Computed values

formula	space group	system	experiment	method	remark	result
Ir3SrO6	No. 12	-	-	r2SCAN, with faces that a learned potential relaxed and DFT didn't	-	formation energy of a 5 nm nanoparticle from MLIP-relaxed slabs (no DFT relaxation) -1.061 eV per atom
Rh2ZrMg	No. 225	(110) surface	-	GGA-PBEsol	-	work function φ 4.20 eV
Cs2BeI4	P21/m	-	-	HSE06 hybrid DFT	-	calculated bandgap 4.97 eV
Ga2AgYb	No. 62	-	-	r2SCAN meta-GGA	-	elastic shear modulus 44 GPa; E-modulus 110 GPa
Pd3LaSe4	No. 223	-	-	r2SCAN meta-GGA	-	magnetic moment per atom 0.00 Bohr magnetons per atom
MgZnTe2	R3m	-	-	r2SCAN+rVV10	-	mean atomic volume 30.7 Å3/atom
NbBiCa2O6	No. 146	-	-	r2SCAN meta-GGA	-	magnetic moment per atom 0.00 Bohr magnetons per atom
HgLa2O2Te2	No. 137	-	-	HSE06 hybrid DFT	-	calculated Eg (direct) 2.13 eV; calculated band gap including spin-orbit coupling 1.22 eV; ρ_calc 7.25 g cm⁻³; energy relative to competing phases 47 meV per atom
ZnCdCuTe3	No. 12	-	-	r2SCAN+rVV10	-	heat of formation -0.26 eV per atom
Sr3Cu2Mo4O16	P-1	-	-	r2SCAN+U	-	calculated bandgap 1.27 eV
SrThB2O6	No. 31	-	-	HSE06 hybrid DFT	-	calculated Eg (direct) 6.76 eV; ρ_calc 5.92 g cm⁻³; energy relative to competing phases 39 meV per atom
Nb3Y2CeO12	No. 15	-	-	r2SCAN meta-GGA	-	ρ_calc 5.71 g cm⁻³; energy relative to competing phases 5 meV per atom; cohesive energy of the solid 7.08 eV per atom
BeAl2SnAs4	I-42m	-	-	HSE06 hybrid DFT	-	calculated Eg (direct) 1.82 eV
half-Heusler NiVSb	-	(311) surface	-	r2SCAN meta-GGA	on the Ni side of (311), with the saddle 0.31 eV below the gas	energy barrier for dissociating gaseous H2 on the surface (r²SCAN) 0 eV
WTa4GeB2	No. 140	-	-	r2SCAN meta-GGA	-	mean atomic volume 13.9 Å3/atom
AlZnAgTe3	No. 20	-	-	r2SCAN+rVV10	-	mean atomic volume 29.5 Å3/atom
Ti8HfSc3Mn4O24	No. 146	double counting: fixed, kelvin: 600	-	PBEsol+DMFT at 600 K with a fixed double counting	-	magnetic-ion character at the poorer band edge in DMFT, set to 0 if gapless or if a wide band determines the gap 0.00 %
K2Sc6Se6S3	P63/mcm	-	-	r2SCAN meta-GGA	-	mean atomic volume 24.2 Å3/atom
GaScO3	No. 185	(11-20) surface	-	band alignment (HSE06, as a correction to r2SCAN)	-	electron barrier height Φe from cubic SiC calculated with HSE06 1.89 eV; HSE06 valence band offset (hole barrier) from cubic SiC 0.87 eV; lowest carrier injection barrier from cubic-phase SiC calculated with HSE06 for the lowest-energy facet 0.87 eV
AgS3	No. 5	-	-	r2SCAN+rVV10	-	ρ_calc 3.96 g cm⁻³; energy relative to competing phases 105 meV per atom; cohesive energy of the solid 3.06 eV per atom
Y7GdSi8O28	No. 3	-	-	HSE06 hybrid DFT	-	calculated bandgap 6.55 eV
double perovskite OsBa2LiO6	-	-	volume 13.31 Å³/atom (diffraction)	r2SCAN+U	-	mean atomic volume 13.3 Å3/atom
delafossite AgAlO2	R-3m	-	-	r2SCAN+rVV10	-	elastic shear modulus 63 GPa; E-modulus 168 GPa
TiRe2O6	Pbcn	-	-	r2SCAN+U	-	calculated bandgap 0.43 eV
In3NaSe3	No. 58	(010) surface	-	r2SCAN+rVV10	may be polar	surface energy per unit area 0.57 J/m^2
AgHgOF	Cmcm	-	-	r2SCAN+rVV10	-	mean atomic volume 15.9 Å3/atom
MoTa7PdLa7O32	No. 1	(10-1) surface	-	r2SCAN meta-GGA	-	surface energy per unit area 1.05 J/m^2
Zn2GaO3F	P41	interstitial H	-	the study of a defect in DD-RSH-CAM (with r2SCAN's lattice and size correction)	-	interstitial H donor level below the CBM (DD-RSH-CAM) 0.41 eV; acceptor charge transition level (CTL) of the defect above EV in DD-RSH-CAM 5.00 eV; DD-RSH-CAM depth of the defect's deepest level from the nearer band edge 0.41 eV; ΔE_form(H_i, q = +1, EF = E_VBM) from DD-RSH-CAM with a H2(g) reservoir -2.89 eV
Ru3Sb	No. 194	(10-10) surface	-	r2SCAN meta-GGA	-	work function φ 4.47 eV
MgAl2V3O8	R-3m	-	-	r2SCAN meta-GGA	-	K0 209 GPa
NiPtSi2	P21/m	(001) surface, no spin	-	r2SCAN meta-GGA	-	work function φ 4.79 eV
CrCaO4	No. 141	-	-	r2SCAN meta-GGA	-	weighted surface energy of the Wulff shape 0.45 J/m^2; Wulff area fraction of the main facet family 67 %; flatness of the Wulff construction 1; elongation of the equilibrium crystal habit 1.76; Wadell sphericity of the Wulff polyhedron 0.83; formation energy of a 5 nm nanoparticle -2.474 eV per atom